Calculated properties

## MnFeGe [P-3m1]
r2SCAN results
net magnetic moment μ: 0.56 Bohr magnetons per atom

## Nb3Cr3C [Fd-3m], j: 0.35, double counting: fixed, bands: pbesol, kelvin: 600
PBEsol+DMFT at 600 K with J = 0.35 eV and a fixed double counting results
magnetic-ion PDOS normalized to the total DOS at the poorer DMFT gap edge (0 when the gap is absent or determined by a wide band): 0.00 %

## zircon-type CeSiO4
r2SCAN results
compression modulus: 168 GPa
observed: bulk modulus 171 GPa (zircon, powder, 300 K, high-pressure synchrotron XRD)

## LiCuF2 [R-3m]
r2SCAN results
ΔHf: -2.22 eV/atom

## Ni6Si2B [P-62m]
the RPA on formation and cohesion (on r2SCAN's orbitals) results
RPA cohesive energy: 4.82 eV/atom
RPA energy of formation ΔEf: -0.37 eV/atom

## Ba10Cu5O17 [P-1]
r2SCAN results
D_calc: 6.24 g/cc
E_hull (compound itself excluded from the hull): 40 meV atom⁻¹
crystal binding energy relative to isolated atoms: 4.84 eV/atom
N(EF): 0.26 per eV per atom

## pyrite-type OsS2
r2SCAN results
ΔHf: -0.50 eV/atom
observed: formation enthalpy -147 kJ/mol

## Ca3AlN3 [P21/c], (100) surface
r2SCAN results
ionisation energy: 2.21 eV

## n = 3 Ruddlesden-Popper Ca4Ti3O10
r2SCAN+U results
net magnetic moment μ: 0.00 Bohr magnetons per atom

## lithium niobate-type MgTiO3
r2SCAN results
ΔHf: -3.22 eV/atom
observed: MgTiO3 (R-3): formation enthalpy -1570 kJ/mol, or -3.26 eV/atom (298 K, Kubaschewski's thermochemical tables)

## Pb2Ti3O8 [C2/m]
r2SCAN+rVV10 results
V/N: 13.6 A^3/atom

## forsterite (Mg2SiO4) [Pnma]
r2SCAN results
V/N: 10.3 A^3/atom
observed: volume 10.37 Å³/atom (298 K, diffraction)

## Ni3Sn4 (11-1) [C2/m], nonmagnetic calculation
PBEsol results
electron work function: 4.37 eV

## Sc2GeSe [R-3m]
r2SCAN+rVV10 results
D_calc: 4.85 g/cc
E_hull (compound itself excluded from the hull): 6 meV atom⁻¹
crystal binding energy relative to isolated atoms: 5.24 eV/atom
N(EF): 0.15 per eV per atom

## ZrNbGa [P63/mmc]
r2SCAN results
shear modulus G: 72 GPa
E: 185 GPa

## LiLaAlGe2 [I-4m2]
r2SCAN results
net magnetic moment μ: 0.00 Bohr magnetons per atom

## GdAg2In [Fm-3m]
r2SCAN results
V/N: 21.4 A^3/atom
observed: volume 21.12 Å³/atom (diffraction)

## UZrC2 [R-3m]
r2SCAN results
D_calc: 10.25 g/cc
E_hull (compound itself excluded from the hull): 10 meV atom⁻¹
crystal binding energy relative to isolated atoms: 7.23 eV/atom
N(EF): 0.55 per eV per atom

## V2MoRu [Fm-3m]
r2SCAN results
shear modulus G: 123 GPa
E: 319 GPa

## MgCd2O3 [Imm2]
r2SCAN+rVV10 results
D_calc: 5.68 g/cc
E_hull (compound itself excluded from the hull): 142 meV atom⁻¹
crystal binding energy relative to isolated atoms: 3.91 eV/atom

## BaW2O6 [C2/m]
r2SCAN results
shear modulus G: 43 GPa
E: 114 GPa

## Na2CdCl4 [Pbam]
r2SCAN results
V/N: 23.6 A^3/atom

## Hf2Bi [C2/m], (001) surface
r2SCAN+D4 results
surface energy per unit area: 0.77 J/m2

## ScMg2Sn [P4/mmm]
r2SCAN results
ΔHf: -0.41 eV/atom

## Mn(BF4)2 [Pnma]
r2SCAN+U results
remark: the magnetic order is undecided
maximum local moment m_max: 4.33 μB
magnetic polarization J: 0.00 T
energy of the lowest non-ferromagnetic order relative to the ferromagnetic state: 0.0 meV per magnetic atom

## Hf5AgSn3 [P63/mcm]
PBEsol results
D_calc: 12.19 g/cc
E_hull (compound itself excluded from the hull): 7 meV atom⁻¹
N(EF): 0.70 per eV per atom

## Zr5TiN6 [C2/m]
r2SCAN results
D_calc: 6.97 g/cc
E_hull (compound itself excluded from the hull): 44 meV atom⁻¹
crystal binding energy relative to isolated atoms: 7.06 eV/atom
N(EF): 0.36 per eV per atom

## Al5As3S3 [Pmm2]
r2SCAN results
net magnetic moment μ: 0.00 Bohr magnetons per atom

## Sc6FeAs2 [P-62m]
PBEsol results
net magnetic moment μ: 0.00 Bohr magnetons per atom

## Fe2Co3Si [Cmmm]
r2SCAN results
calculated band gap: 0.00 eV

## Lu2MnSe4 spinel (310)
r2SCAN results
surface energy per unit area: 0.67 J/m2

## Fe4Co [I4/mmm]
PBEsol+DMFT at 600 K with a fixed double counting, paramagnetic results
calculated paramagnetic-phase band gap from dynamical mean-field theory: 0.0 eV
largest unscreened (instantaneous) local moment along one axis within DMFT: 2.53 μB
largest long-lived local moment along one axis in paramagnetic DMFT: 2.15 μB